* NiCu₃ (Pm3̄m, #221): GGA-PBE density 8.881 g/cc, average nearest-neighbour interatomic distance 2.545 angstrom, a 3.599 angstrom, average Ni-site bond length (12 nearest neighbors) 2.545 angstrom
* RbIF₂ (R3̄m, #166): GGA-PBE theoretical smallest valence-to-conduction band gap at the same k-point 2.672 eV
* ZnTe (P6422): PET-MAD-S 1.6 (machine-learned potential) lowest Γ-point phonon frequency excluding acoustic modes (imaginary reported as negative) 54.29 1/cm
* NiZnSn₂ (P3̄m1, #164): PET-OMat-S (machine-learned potential) cell volume per atom 20 Å³ per atom
* GeSi3C3Sn (P3m1): rev-vdW-DF2 theoretical Eg 0.0 eV
* Ti₂Nb₂CN₃ (Pmmm, #47), -1% biaxial strain in the (100) plane: DFT-LDA (remark: doubtful: the k-mesh, or the interpolation on it, may be too coarse) N(E) within ~0.2 eV of EF 0.395 states/eV per atom
* Ru4GeSi3 (R3), -2% biaxial strain in the (0001) plane: HSE06@PBE (remark: doubtful: the step to a band edge, which was taken from another method's bands, may not hold here) theoretical Eg 0.2 eV
* Li2CO3 (P63/mcm): r²SCAN cell volume per atom 8 Å³ per atom [measured: Li2CO3 (C2/c): volume 9.74 Å³/atom (diffraction)]
* HfCrFe₂ (P4/mmm, #123), -1.2% uniaxial strain along [001]: PET-MAD-S 1.6 (machine-learned potential) (remark: without LO-TO splitting) top zone-centre optical mode 290 1/cm
* Ta₂NbMo₂C₅ (I4/mmm, #139), -3% biaxial strain in the (001) plane: PET-OMat-S (machine-learned potential) E(ε) − E(0) 49.42 meV per atom, ⟨σ∥⟩ (tension positive) -26.12 GPa
* Y₂In₃AlN₆ (Cm, #8): revTPSS theoretical Eg 0.4 eV
* lead metastannate (Cmcm, #63), on the lattice of PbGeO3: PBE+D3(BJ) (remark: without LO-TO splitting) top zone-centre optical mode 742 1/cm